First-principles data

With r2SCAN+rVV10, we obtain for Be2SiO4 in R-3, #148 a shear modulus (isotropic average) of 103 GPa, an effective isotropic Young modulus Y of 263 GPa, a polycrystalline Poisson's ratio ν of 0.273, a single-crystal elastic constant C11 of 336 GPa, a single-crystal elastic constant C12 of 144 GPa and a single-crystal elastic constant C13 of 93.0 GPa. When it is measured, the shear modulus is 98.9 GPa (isotropic average of measured elastic constants), the C11 is 341.9 GPa (phenacite, single crystal, 298 K), the C12 is 148 GPa (phenacite, single crystal, 298 K) and the C13 is 136 GPa (phenacite, single crystal, 298 K). With rVV10, we obtain for chalcopyrite CuGaTe2 in I-42d a shear modulus (isotropic average) of 22.8 GPa, an effective isotropic Young modulus Y of 58.9 GPa, a polycrystalline Poisson's ratio ν of 0.291, a single-crystal elastic constant C11 of 66.6 GPa, a single-crystal elastic constant C12 of 38.1 GPa and a single-crystal elastic constant C13 of 37.2 GPa. In the lab, it shows a Young's modulus of 60.4 GPa (chalcopyrite, ultrasound). Calculations on ferroelectric NbLiO3 in R3c, #161 with revPBE+D3 yield a shear modulus (isotropic average) of 63.1 GPa, an effective isotropic Young modulus Y of 160 GPa, a polycrystalline Poisson's ratio ν of 0.268, a single-crystal elastic constant C11 of 203 GPa, a single-crystal elastic constant C12 of 66.6 GPa and a single-crystal elastic constant C13 of 68.0 GPa. Experiment gives it a shear modulus of 66.86 GPa (trigonal, single crystal, 298 K, Hill average of single-crystal constants, adiabatic, ultrasonic pulse), a Young's modulus of 170 GPa, a Poisson's ratio of 0.25, a C11 of 198.86 GPa (single crystal, constant field), a C12 of 53 GPa (single crystal, constant field) and a C13 of 75 GPa (single crystal). Calculations on cubic perovskite TiSrO3 with HSE06 yield a shear modulus (isotropic average) of 125 GPa, an effective isotropic Young modulus Y of 308 GPa, a polycrystalline Poisson's ratio ν of 0.235, a single-crystal elastic constant C11 of 356 GPa, a single-crystal elastic constant C12 of 112 GPa and a single-crystal elastic constant C13 of 112 GPa. When TiSrO3 (Pm-3m) is measured, the shear modulus is 112.8 GPa (pulse-echo ultrasonics at ambient conditions), the Young's modulus is 285 GPa, the Poisson's ratio is 0.23, the C11 is 319 GPa (cubic perovskite, 298 K) and the C12 is 103 GPa (cubic perovskite). With r2SCAN+D3, we obtain for perovskite ZnKF3 in Pm-3m, #221 a shear modulus (isotropic average) of 41.1 GPa, an effective isotropic Young modulus Y of 107 GPa, a polycrystalline Poisson's ratio ν of 0.296, a single-crystal elastic constant C11 of 150 GPa, a single-crystal elastic constant C12 of 55.5 GPa and a single-crystal elastic constant C13 of 55.5 GPa. Experimentally, ZnKF3 (Pm-3m) has a shear modulus of 39.2 GPa (cubic perovskite, 295 K, Hill average of measured single-crystal elastic constants, ultrasonic pulse), a Poisson's ratio of 0.289 (perovskite, 295 K, Hill average of measured single-crystal constants, ultrasonic pulse), a C11 of 134.5 GPa and a C12 of 52.7 GPa. With BLYP, we obtain for Mn2Al3Si3O11(OH)3 in P21/m a shear modulus (isotropic average) of 66.8 GPa, an effective isotropic Young modulus Y of 168 GPa, a polycrystalline Poisson's ratio ν of 0.258, a single-crystal elastic constant C11 of 184 GPa, a single-crystal elastic constant C12 of 74.1 GPa and a single-crystal elastic constant C13 of 71.5 GPa. Calculations on ε-CoSi with vdW-DF2 yield a shear modulus (isotropic average) of 87.2 GPa, an effective isotropic Young modulus Y of 223 GPa, a polycrystalline Poisson's ratio ν of 0.275, a single-crystal elastic constant C11 of 266 GPa, a single-crystal elastic constant C12 of 115 GPa and a single-crystal elastic constant C13 of 115 GPa. Experiment gives it a C11 of 345.3 GPa (single crystal, 300 K) and a C12 of 131.3 GPa (single crystal, 300 K). With B3LYP, we obtain for AgAuTe4 in P2/c a shear modulus (isotropic average) of 12.4 GPa, an effective isotropic Young modulus Y of 30.9 GPa, a polycrystalline Poisson's ratio ν of 0.243, a single-crystal elastic constant C11 of 45.9 GPa, a single-crystal elastic constant C12 of 13.2 GPa and a single-crystal elastic constant C13 of 16.2 GPa. Calculations on MgBaF4 in Cmc21, #36 with PBE0 yield a shear modulus (isotropic average) of 31.6 GPa, an effective isotropic Young modulus Y of 80.7 GPa, a polycrystalline Poisson's ratio ν of 0.279, a single-crystal elastic constant C11 of 135 GPa, a single-crystal elastic constant C12 of 35.1 GPa and a single-crystal elastic constant C13 of 66.4 GPa. Experiment gives it a shear modulus of 33.18 GPa (orthorhombic, 293 K, Hill average of single-crystal constants, ultrasonic pulse) and a Poisson's ratio of 0.269 (orthorhombic, 293 K, Hill average of measured single-crystal constants, ultrasonic pulse). Calculations on GaCr2C in P63/mmc, #194 with revPBE+D3 yield a shear modulus (isotropic average) of 136 GPa, an effective isotropic Young modulus Y of 329 GPa, a polycrystalline Poisson's ratio ν of 0.211, a single-crystal elastic constant C11 of 351 GPa, a single-crystal elastic constant C12 of 79.5 GPa and a single-crystal elastic constant C13 of 123 GPa. With PBE, we obtain for Ru3Ba4O10 in Cmce, #64 a shear modulus (isotropic average) of 39.6 GPa, an effective isotropic Young modulus Y of 105 GPa, a polycrystalline Poisson's ratio ν of 0.322, a single-crystal elastic constant C11 of 162 GPa, a single-crystal elastic constant C12 of 72.7 GPa and a single-crystal elastic constant C13 of 62.4 GPa. Calculations on Re2C in P63/mmc, #194 with r2SCAN+D3 yield a shear modulus (isotropic average) of 289 GPa, an effective isotropic Young modulus Y of 709 GPa, a polycrystalline Poisson's ratio ν of 0.228, a single-crystal elastic constant C11 of 784 GPa, a single-crystal elastic constant C12 of 240 GPa and a single-crystal elastic constant C13 of 215 GPa. With revPBE, we obtain for rhombohedral AlPrO3 a shear modulus (isotropic average) of 112 GPa, an effective isotropic Young modulus Y of 277 GPa, a polycrystalline Poisson's ratio ν of 0.234, a single-crystal elastic constant C11 of 331 GPa, a single-crystal elastic constant C12 of 110 GPa and a single-crystal elastic constant C13 of 79.3 GPa. Calculations on MoB-type WB with PBE yield a shear modulus (isotropic average) of 202 GPa, an effective isotropic Young modulus Y of 507 GPa, a polycrystalline Poisson's ratio ν of 0.254, a single-crystal elastic constant C11 of 558 GPa, a single-crystal elastic constant C12 of 235 GPa and a single-crystal elastic constant C13 of 234 GPa. In the lab, WB (β, orthorhombic Bf CrB-type, Cmcm) shows a Young's modulus of 608 GPa. Calculations on Bi4Ge3O12 in I-43d with B3LYP yield a shear modulus (isotropic average) of 41.0 GPa, an effective isotropic Young modulus Y of 94.1 GPa, a polycrystalline Poisson's ratio ν of 0.147, a single-crystal elastic constant C11 of 99.8 GPa, a single-crystal elastic constant C12 of 16.8 GPa and a single-crystal elastic constant C13 of 16.8 GPa. Experimentally, it has a C11 of 115.8 GPa (single crystal, 298 K) and a C12 of 27 GPa (single crystal, 298 K). With rev-vdW-DF2, we obtain for Be3Al2Si6O18 in P6/mcc a shear modulus (isotropic average) of 72.5 GPa, an effective isotropic Young modulus Y of 191 GPa, a polycrystalline Poisson's ratio ν of 0.316, a single-crystal elastic constant C11 of 290 GPa, a single-crystal elastic constant C12 of 124 GPa and a single-crystal elastic constant C13 of 116 GPa. As measured, it has a shear modulus of 78.8 GPa (beryl, single crystal, 298 K), a Poisson's ratio of 0.306 (beryl, single crystal, 298 K, sample of density 2.724 g/cm3, Hill average from single-crystal elastic constants, ultrasonic pulse), a C11 of 280 GPa (beryl, single crystal, adiabatic), a C12 of 123.8 GPa (beryl, single crystal, 298 K) and a C13 of 114.5 GPa (beryl, single crystal, 298 K). With B3LYP, we obtain for cubic BAs in F-43m a shear modulus (isotropic average) of 134 GPa, an effective isotropic Young modulus Y of 301 GPa, a polycrystalline Poisson's ratio ν of 0.121, a single-crystal elastic constant C11 of 280 GPa, a single-crystal elastic constant C12 of 58.1 GPa and a single-crystal elastic constant C13 of 58.1 GPa. Experiment gives BAs (F-43m) a shear modulus of 128 GPa (zinc blende, single crystal, from measured elastic constants), a Young's modulus of 388 GPa (cubic, single crystal), a Poisson's ratio of 0.22 (cubic), a C11 of 285 GPa (zinc blende, single crystal, surface acoustic waves and picosecond ultrasonics) and a C12 of 79.5 GPa (zinc blende, single crystal, from C11 and literature bulk modulus). Calculations on monazite EuPO4 with r2SCAN+D4 yield a shear modulus (isotropic average) of 61.7 GPa, an effective isotropic Young modulus Y of 158 GPa, a polycrystalline Poisson's ratio ν of 0.282, a single-crystal elastic constant C11 of 252 GPa, a single-crystal elastic constant C12 of 65.5 GPa and a single-crystal elastic constant C13 of 71.1 GPa. In experiments on EuPO4 (P21/c), the shear modulus is 62 GPa (polycrystal) and the Young's modulus is 162 GPa (monazite). Calculations on fluorite-type SrCl2 with SCAN yield a shear modulus (isotropic average) of 19.1 GPa, an effective isotropic Young modulus Y of 49.8 GPa, a polycrystalline Poisson's ratio ν of 0.303, a single-crystal elastic constant C11 of 81.1 GPa, a single-crystal elastic constant C12 of 22.8 GPa and a single-crystal elastic constant C13 of 22.8 GPa. Measurements on SrCl2 (Fm-3m) find a shear modulus of 14.41 GPa (fluorite, 298 K, Hill average of single-crystal constants, Brillouin scattering elastic constants), a Poisson's ratio of 0.313 (fluorite, 300 K, Hill average of single-crystal constants, pulse ultrasonic elastic constants), a C11 of 68 GPa (fluorite, single crystal, 300 K, ultrasonic) and a C12 of 16.4 GPa. With MS2, we obtain for rocksalt CrN in Fm-3m, #225 a shear modulus (isotropic average) of 195 GPa, an effective isotropic Young modulus Y of 472 GPa, a polycrystalline Poisson's ratio ν of 0.211, a single-crystal elastic constant C11 of 632 GPa, a single-crystal elastic constant C12 of 92.1 GPa and a single-crystal elastic constant C13 of 92.1 GPa. Experiment gives it a Young's modulus of 400 GPa (B1-NaCl). Experiment gives CrN (Fm-3m) a Poisson's ratio of 0.22 (film) and a C11 of 540 GPa (film, X-ray diffraction strain analysis of a polycrystalline coating). Calculations on cubic RbBH4 in F-43m, #216 with r2SCAN yield a shear modulus (isotropic average) of 8.61 GPa, an effective isotropic Young modulus Y of 21.4 GPa, a polycrystalline Poisson's ratio ν of 0.245, a single-crystal elastic constant C11 of 34.2 GPa, a single-crystal elastic constant C12 of 3.9 GPa and a single-crystal elastic constant C13 of 3.9 GPa. With MS2, we obtain for chalcopyrite AgGaS2 in I-42d a shear modulus (isotropic average) of 17.2 GPa, an effective isotropic Young modulus Y of 47.5 GPa, a polycrystalline Poisson's ratio ν of 0.382, a single-crystal elastic constant C11 of 87.8 GPa, a single-crystal elastic constant C12 of 60.2 GPa and a single-crystal elastic constant C13 of 58.4 GPa. Experimentally, it has a shear modulus of 19 GPa, a Young's modulus of 52 GPa, a Poisson's ratio of 0.37, a C11 of 87.9 GPa (tetragonal, single crystal, 298 K), a C12 of 58.4 GPa (chalcopyrite, Brillouin scattering) and a C13 of 59.6 GPa (average of published measurements). Calculations on forsterite (Mg2SiO4) in Pnma, #62 with HSE06+D3 yield a shear modulus (isotropic average) of 88.0 GPa, an effective isotropic Young modulus Y of 218 GPa, a polycrystalline Poisson's ratio ν of 0.239, a single-crystal elastic constant C11 of 216 GPa, a single-crystal elastic constant C12 of 78.2 GPa and a single-crystal elastic constant C13 of 75.4 GPa. When Mg2SiO4 (Pnma) is measured, the shear modulus is 82 GPa (α (olivine)), the Young's modulus is 201.39 GPa (forsterite) and the Poisson's ratio is 0.24 (forsterite). Calculations on Ru4PrP12 in Im-3, #204 with r2SCANh yield a shear modulus (isotropic average) of 116 GPa, an effective isotropic Young modulus Y of 286 GPa, a polycrystalline Poisson's ratio ν of 0.238, a single-crystal elastic constant C11 of 329 GPa, a single-crystal elastic constant C12 of 108 GPa and a single-crystal elastic constant C13 of 108 GPa.